First-principles data

We ran r2SCAN meta-GGA on MgHf2N3 (space group Immm) and found that its volume per atom is 11.2 Å³/atom.

We ran r2SCAN meta-GGA on SrCa3Cu4N4 (space group P-4m2) and found that its volume per atom is 15.7 Å³/atom.

We ran r2SCAN meta-GGA on Sr3P2O (space group R-3c) and found that its volume per atom is 23.9 Å³/atom.

When Ag20Bi3RuF32 (space group I-4) is calculated with r2SCAN meta-GGA, the volume per atom is 13.8 Å³/atom.

When InAl(BO3)2 (space group R-3) is calculated with HSE06 hybrid DFT, the volume per atom is 9.1 Å³/atom.

When Be11SnSe12 (space group P-31m) is calculated with HSE06 hybrid DFT, the volume per atom is 16.1 Å³/atom.

When Sr2Ca3Si2N6 (space group C2/m) is calculated with r2SCAN meta-GGA, the volume per atom is 15.1 Å³/atom.

We ran r2SCAN meta-GGA on La3Ni4Br (space group R-3m) and found that its volume per atom is 22.6 Å³/atom.

We ran r2SCAN meta-GGA on Zr3Re10N20 (space group Pnnm) and found that its volume per atom is 11.5 Å³/atom.

When Sr3Ca3CuNi4O15 (space group P1) is calculated with r2SCAN meta-GGA, the volume per atom is 12.1 Å³/atom.

We ran r2SCAN+rVV10 on Ba4Ga6As12Te (space group I-43m) and found that its volume per atom is 24.7 Å³/atom.

In the lab, SrC2 (C2/c) shows a volume of 19.25 Å³/atom (diffraction). We ran r2SCAN+rVV10 on strontium carbide-II (space group C2/c) and found that its volume per atom is 19.0 Å³/atom.

When CaN7 (space group Fmmm) is calculated with r2SCAN meta-GGA, the volume per atom is 21.1 Å³/atom.

As measured, ThTi2O6 (C2/m) has a volume of 12.84 Å³/atom (diffraction). We ran r2SCAN meta-GGA on thorutite (thorium titanate) and found that its volume per atom is 12.9 Å³/atom.

When Ag2Ge13O24 (space group P21/c) is calculated with r2SCAN meta-GGA, the volume per atom is 10.5 Å³/atom.

We ran r2SCANh on K15MgIn15SnO32 (space group Cm) and found that its volume per atom is 14.4 Å³/atom.

We ran r2SCAN+rVV10 on BiZnF7 (space group Imma) and found that its volume per atom is 15.5 Å³/atom.

We ran r2SCAN+D4 on W4SbAs2Se8 (space group P-1) and found that its volume per atom is 23.2 Å³/atom.

When Sb(SeO3)F3 (space group R-3m) is calculated with vdW-DF-cx, the volume per atom is 16.4 Å³/atom.

When manganese(II) chloride (space group P-3m1) is calculated with r2SCAN+rVV10, the volume per atom is 22.4 Å³/atom.

We ran r2SCAN meta-GGA on Zr3SiS4 (space group R-3m) and found that its volume per atom is 22.9 Å³/atom.

When Bi4FeAl3O12 (space group R3c) is calculated with r2SCAN+U, the volume per atom is 11.5 Å³/atom.

When ScNi4Ge2 (space group P42/mnm) is calculated with r2SCAN meta-GGA, the volume per atom is 13.2 Å³/atom.

When Rh4CuCd5 (space group P4/m) is calculated with r2SCAN meta-GGA, the volume per atom is 16.1 Å³/atom.

When ordered CaCd0.75Zn0.25Hf2O6 (space group P-1) is calculated with r2SCAN meta-GGA, the volume per atom is 13.2 Å³/atom.

We ran r2SCAN+U on CaCeAlGeO6 (space group R3) and found that its volume per atom is 10.6 Å³/atom.

We ran r2SCANh on Sr8Bi12O25 (space group Pmm2) and found that its volume per atom is 18.2 Å³/atom.

When Ni2CuH3 (space group I4/mmm) is calculated with r2SCAN meta-GGA, the volume per atom is 6.5 Å³/atom.

When Li23CuHf12O36 (space group C2) is calculated with r2SCAN meta-GGA, the volume per atom is 10.0 Å³/atom.

We ran r2SCAN meta-GGA on LuTa4Re3Os2 (space group R-3m) and found that its volume per atom is 16.4 Å³/atom.

Experiment gives Tl3V5O14 (P31m) a volume of 15.29 Å³/atom (296 K, diffraction). We ran r2SCAN+U+rVV10 on Tl3V5O14 (space group P31m) and found that its volume per atom is 14.7 Å³/atom.

We ran r2SCAN meta-GGA on In2IrO6 (space group P42/mnm) and found that its volume per atom is 12.3 Å³/atom.